Computed values

1. Pb₃SSe₂ in Immm, #71: GGA-PBEsol lattice constant a 4.259 Å, lattice constant b 6.034 Å, lattice constant c 12.79 Å, density 8.204 g/cm³, mean distance to the nearest neighbour 2.987 Å
2. CdSnO₂ in P4mm, #99, on the lattice of SnZnO2: HSE06@PBE calculated smallest direct gap 1.549 eV
3. Ni₂FeMoP₂ in Amm2, #38, +2% biaxial strain in the (001) plane: SevenNet-0 (machine-learned potential) volume 12.0 Å³ per atom
4. AlInCu₂O₄ in C2/m, #12, +1% biaxial strain in the (010) plane: GGA-PBEsol lattice constant a 11.63 Å, lattice constant b 3.028 Å, lattice constant c 5.480 Å, density 5.788 g/cm³, mean distance to the nearest neighbour 1.902 Å, shortest distance from O to its first shell of neighbours 1.853 Å
5. SnSrO₃ in Imma, #74, +0.8% uniaxial strain along [100]: PET-OMat-S (machine-learned potential) volume 13.9 Å³ per atom; vs observed: unstrained SnSrO3 (Pnma): volume = 13.13 Å³/atom (diffraction)
6. MnBO3 in R-3c: GGA-PBEsol magnetic moment 0.80 μB per atom
7. ordered InP₀.₅Sb₀.₅ in P3m1, #156: r²SCAN calculated band gap 0.00 eV
8. NbGaPb₂O₆ in Amm2, #38: r²SCAN formation energy -2.06 eV per atom